Q: What does SevenNet-l3i5+D3(BJ) (machine-learned potential) give for tetragonal NaBiTi2O6 (sodium bismuth titanium oxide) (P4mm) ((001)-plane biaxial strain: +1%)?
A: The cell volume per atom is 12.3 Å³ per atom.

Task: estimate the PET-OMAD-S (machine-learned potential) result for trigonal SnSi5 (tin silicide) (P3m1) ((0001)-plane biaxial strain: +2.4%).
Answer: strain energy 12.13 meV/atom and average in-plane stress (tensile positive) 3.504 GPa

Q: What does SCAN give for tetragonal SrTi2SnO6 (strontium titanium tin oxide) (P4/mmm) (remark: doubtful)?
A: The directionally averaged hole effective mass (harmonic mean) is 0.829 m_e.

Q: What does PET-MAD-S 1.6 (machine-learned potential) give for hexagonal Hg2AsF (P-6m2)?
A: The formation enthalpy is -0.54 eV per atom.

Q: What does DFT-PBEsol give for rhombohedral ordered GaP0.5As0.5 (R3m) (at the lattice parameters of In2PAs) (remark: doubtful)?
A: The polycrystalline shear modulus in the Voigt-Reuss-Hill approximation is 31.83 GPa, the isotropic Young's modulus in the Voigt–Reuss–Hill (VRH) scheme is 62.90 GPa, the elastic modulus C11 is 63.94 GPa, the elastic modulus C12 is 0.34 GPa, the elastic modulus C13 is -3.17 GPa and the elastic modulus C33 is 68.43 GPa.

Q: What does DFT-PBEsol give for tetragonal Ru-In compound RuIn3 (P4_2/mnm)?
A: The cell volume per atom is 21.9 Å³ per atom.

Task: estimate the PET-MAD-S 1.6 (machine-learned potential) result for trigonal ordered Si0.5Ge0.5 (P3m1) ((10-10)-plane biaxial strain: +1%).
Answer: cell volume per atom 21.8 Å³ per atom

Task: estimate the r2SCAN+rVV10 result for monoclinic La4PdNiO8 (lanthanum palladium nickel oxide) (C2/m) (remark: not the ground state; doubtful: it includes the strain energy of another functional's geometry).
Answer: formation enthalpy -2.83 eV per atom

Q: What does DFT (r2SCAN) give for InAlO3 (R3)?
A: The calculated direct band gap is 3.232 eV.

Q: What does PET-OMat-S (machine-learned potential) give for cubic AgGaSi (silver gallium silicide) (F-43m)?
A: The lowest zone-centre optic mode frequency (negative when imaginary) is 102.8 cm-1.

Task: estimate the DFT-PBE result for orthorhombic ordered CaZr0.5Ti0.5O3 (Pmm2).
Answer: formation enthalpy -3.16 eV per atom

Task: estimate the DFT (r2SCAN) result for trigonal ordered In0.5Ga0.5N (P3m1) ((11-20)-plane biaxial strain: -3%).
Answer: effective mass of electrons 0.10 m_e

Task: estimate the GLLB-SC result for a sheet of Ba2SnGeS4.
Answer: directionally averaged hole effective mass (harmonic mean) 0.286 m_e

Q: What does DFT-PBE give for B3 HfN?
A: The electronic DOS in a window of about ±0.2 eV centered on the Fermi energy is 0.327 states/eV per atom and the average electron speed at the Fermi level is 7.368 10⁵ m/s.

Q: What does PBE+D3 give for Ga6N5P (P-6m2)?
A: The calculated band gap is 0.29 eV.

Task: estimate the MACE-MPA-0 (machine-learned potential) result for cubic MgFeTi4O8 (magnesium iron titanium oxide) (F-43m).
Answer: cell volume per atom 11.4 Å³ per atom

Task: estimate the DFT-PBEsol result for TiO2(B) ((010)-plane biaxial strain: +2.4%).
Answer: longest Ti bond length in the first coordination shell 2.200 Å and lattice strain Δd/d0 of the (010) planes -1.913 %

Task: estimate the DFT-PBE result for SrAl6HfO12 (C2) (+1.5% biaxial strain in the (001) plane).
Answer: longest O bond length in the first coordination shell 1.858 Å and lattice strain Δd/d0 of the (001) planes -0.391 %

Task: estimate the PBE+rVV10L result for TaN (P63/mmc).
Answer: cell volume per atom 10.7 Å³ per atom
Measurements on it find a volume of 9.89 Å³/atom (diffraction).

Q: What does DFT-PBEsol give for ReWMoO9 (P2/m)?
A: The crystallographic density Dx is 5.731 g/cm3, the mean nearest-neighbour (NN) spacing is 1.877 Å, the lattice parameter a is 7.341 Å, the cell length b is 3.773 Å, the lattice constant c is 7.345 Å and the conventional unit-cell parameter β is 119.7 deg.

Task: estimate the DFT-PBE result for hexagonal Pd-Ni compound PdNi (P-6m2) ((10-10)-plane biaxial strain: +0.75%).
Answer: calculated band gap 0.00 eV

Q: What does optB88-vdW give for tetragonal GaSb (gallium antimonide) (I4mm) (at 1.5 gigapascals)?
A: The density of states at the Fermi energy is 0.584 states/eV per atom and the average electron speed at the Fermi level is 7.881 10⁵ m/s.

Task: estimate the DFT-PBE result for tetragonal TaVS5 (tantalum vanadium sulfide) (I4mm) (at 1.5 gigapascals).
Answer: cell volume per atom 31.0 Å³ per atom

Q: What does DFT-PBEsol give for orthorhombic ZrTi2NbSi8 (zirconium titanium niobium silicide) (Amm2)?
A: The cell volume per atom is 14.7 Å³ per atom.